DFT results

compound	space group	system	functional	remark	result	experimental value
monoclinic calcium aluminum fluoride Ca$_2$AlF$_8$	C2/m, #12	+3% shear strain between [100] and [010]	HSE06	-	density of states within about 0.4 eV of the Fermi energy 0.337 states/eV per atom; strain energy per atom 0.715 meV/atom; shear component of the stress tensor 0.628 GPa	-
rhombohedral lithium barium phosphide Li$_4$BaP$_2$	R$\bar{3}$m, #166	-	PBEsol	-	theoretical band-gap energy 0.6 eV	-
Sn4PbS2Se3	Imm2	at 1 GPa	PBEsol	-	lowest zone-centre optic mode frequency (negative when imaginary) -42.08 cm-1	-
hexagonal cesium scandium sulfide CsScS$_2$	P6$_3$/mmc, #194	-4.5% uniaxial strain along [1-100]	r²SCAN	-	lowest zone-centre optic mode frequency (negative when imaginary) 47.63 cm-1	-
rhombohedral NaAgC$_2$N$_2$	R$\bar{3}$m, #166	-	r²SCAN	-	mean electronic dielectric constant ε$_∞$ 2.979; long-wavelength index of refraction (isotropic average) 1.726; optical birefringence (extraordinary minus ordinary) 0.085	-
rhombohedral cadmium hafnium nitride CdHfN$_2$	R$\bar{3}$m, #166	-	LDA	-	theoretical band-gap energy 1.9 eV	-
In2CdF4	I4/mmm	-	optB88-vdW	-	V/N 17 A^3/atom	-
tetragonal Hf$_2$GeN$_4$	I$\bar{4}$2d, #122	-	r²SCAN+D3(BJ)-ATM+SOC	-	V/N 13 A^3/atom	-
Be3Mn3Se4Te2	P3m1	-	PBEsol+DMFT	not the ground state	theoretical band-gap energy 1.5 eV	-
monoclinic cadmium mercury bismuth arsenide CdHgBi$_2$As$_2$	Pm, #6	-	HSE06	-	V/N 27 A^3/atom	-
monoclinic bismuth oxide BiO$_2$	C2/c, #15	-2.4% uniaxial strain along [100]	HSE06	doubtful: this method may have relaxed the cell to another structure than the given one	theoretical band-gap energy 2.6 eV	unstrained BiO2 (C2/c): optical gap = 2.0 eV (at an unstated temperature)
monoclinic Nb$_4$Se$_3$S$_5$	Cm, #8	-	rVV10	-	heat of formation -1.0 eV atom⁻¹	-